Calculated properties

compound, symmetry, case, method, result, lab value
Ca2Co15Br2, P-3, -, r²SCAN, density 6.02 g/cm³; energy above competing phases 88 meV/atom; cohesive energy 4.37 eV/atom; states at Fermi level 0.61 per eV per atom, -
CrVO₃, R3̄, -, r2SCAN+U, density 5.05 g/cm³; energy above competing phases 0 meV/atom, -
La₂Mn₂Co₁₃Br₂, P321, -, r²SCAN, formation energy -0.25 eV/atom, -
Ba₂AlF₇, P4/nmm, -, r²SCAN, density 4.69 g/cm³; energy above competing phases 68 meV/atom; cohesive energy 5.43 eV/atom, -
Mn6NiZnSn, P3m1, -, r²SCAN, density 7.11 g/cm³; energy above competing phases 49 meV/atom; cohesive energy 3.26 eV/atom; states at Fermi level 0.52 per eV per atom, -
Mn2Co13Be3Si2, I4/mmm, transition: Curie, PBE force theorem, Curie-Weiss temperature by the force theorem 1120 K; magnon bandwidth by the force theorem 802 meV; spin-wave stiffness by the force theorem 589 meV Å², -
iron(III) fluoride (FeF₃), P6/mmm, -, r2SCAN+U, formation energy -2.62 eV/atom, FeF3 (R-3c): formation enthalpy -2.63 eV/atom
Sr₃MoON₃F, R3m, -, HSE, calculated band gap 3.27 eV, -
γ-sodium ferrite, -, -, r2SCAN+U, largest atomic moment 3.70 μB; magnetisation 0.00 T; lead of parallel spins over the best other order -289 meV per magnetic atom, "NaFeO2 (R-3m): saturation moment per atom 1.25 μB (in a saturating field, pulsed-field magnetization to 25 T); NaFeO2 (β, Pna21): ordered moment 4.2 μB (for Fe, 290 K)"
Ag2FeF6, P42/m, -, r2SCAN+U, calculated least direct gap 0.15 eV, -
AlPO4, I-4, -, r²SCAN, density 2.20 g/cm³; energy above competing phases 7 meV/atom; cohesive energy 5.91 eV/atom, "AlPO4 (berlinite, P3121): density 2.62 g/cm³ (298 K)"
LaMnSiH, P4/nmm, -, r²SCAN, volume 17.3 Å³/atom, -